Calculated properties

WC predicts that SrAgCu2 in R-3m has a density of states within about 0.2 eV of the Fermi energy of 0.399 states/eV per atom and an average v_F of 7.100 10⁵ m/s.

optB88-vdW predicts that NbZn2Si in P4/mmm has a density of states within about 0.2 eV of the Fermi energy of 0.514 states/eV per atom and an average v_F of 5.414 10⁵ m/s.

rSCAN predicts that Ca3PN3 in P4/mmm (on the lattice of Ca3BN3) has a density of states within about 0.2 eV of the Fermi energy of 0.410 states/eV per atom.

r2SCAN+SOC gives PtCu2Al4 in Cmmm a density of states within about 0.2 eV of the Fermi energy of 0.175 states/eV per atom.

optPBE-vdW predicts that Nb5Pd in Cmmm (+2% biaxial strain in the (010) plane) has a density of states within about 0.2 eV of the Fermi energy of 0.920 states/eV per atom, a strain energy per atom of 9.643 meV/atom and a mean biaxial stress (tension positive) of 4.669 GPa.

r2SCAN predicts that HfZr3Zn2 in P4mm (on the lattice of HfZr3Au2) has a density of states within about 0.2 eV of the Fermi energy of 0.833 states/eV per atom, a direction-averaged Drude plasma frequency of 3.764 eV, an intraband plasma frequency ω_p (E ∥ ab) of 4.104 eV, a c-axis Drude plasma frequency of 2.971 eV, a direction-averaged resistivity scaling figure of merit (ρ_0λ) of 13.92 10⁻¹⁶ Ω m² and an in-plane ρλ product of 11.70 10⁻¹⁶ Ω m².

PBEsol gives TaNb5Ir2 in I4/mmm a density of states within about 0.2 eV of the Fermi energy of 0.842 states/eV per atom, a polycrystalline shear modulus in the Voigt-Reuss-Hill approximation of 48.98 GPa, a Young's modulus (Voigt–Reuss–Hill average) of 137.2 GPa, an elastic stiffness constant C11 of 325.9 GPa, an elastic stiffness constant C12 of 188.0 GPa and an elastic stiffness constant C13 of 175.4 GPa.

AM05+SOC predicts that SnPbGe2 in Pmc2_1 has a density of states within about 0.2 eV of the Fermi energy of 0.090 states/eV per atom.

HSE06 gives Sr2Au in Cmce (on the lattice of Ba2Au) a density of states within about 0.2 eV of the Fermi energy of 0.730 states/eV per atom.

WC predicts that SrIr2Zn in R-3m has a density of states within about 0.2 eV of the Fermi energy of 0.849 states/eV per atom and an average v_F of 2.460 10⁵ m/s.

HSE06 predicts that B33 NiTi in Cmcm has a density of states within about 0.2 eV of the Fermi energy of 0.270 states/eV per atom and an average v_F of 4.083 10⁵ m/s.

r2SCAN predicts that Ni6AgSb in P-6m2 has a density of states within about 0.2 eV of the Fermi energy of 1.004 states/eV per atom, a spin polarization around the Fermi energy of -56.82 % and a largest atomic spin magnetic moment of 0.450 Bohr magnetons.

AM05 gives Au3Ag3Sn2 in P-6m2 a density of states within about 0.2 eV of the Fermi energy of 0.268 states/eV per atom.

PBEsol predicts that HfZrB4 in Pmmm has a density of states within about 0.2 eV of the Fermi energy of 0.093 states/eV per atom, a polycrystalline shear modulus in the Voigt-Reuss-Hill approximation of 251.0 GPa, a Young's modulus (Voigt–Reuss–Hill average) of 568.8 GPa, a VRH Poisson's ratio of 0.133, a speed of sound (longitudinal, polycrystalline) of 8.236 km s⁻¹ and a transverse sound velocity v_t of the polycrystalline aggregate of 5.359 km s⁻¹. In the lab, HfZrB4 (alloy, P6/mmm) shows a Young's modulus of 528.2 GPa (98% dense, micro-indentation).

r2SCAN+SOC predicts that Li2AuGe in F-43m has a density of states within about 0.2 eV of the Fermi energy of 0.249 states/eV per atom and an average v_F of 9.636 10⁵ m/s.

LDA predicts that B2 RhAl in Pm-3m has a density of states within about 0.2 eV of the Fermi energy of 0.267 states/eV per atom and an average v_F of 5.008 10⁵ m/s.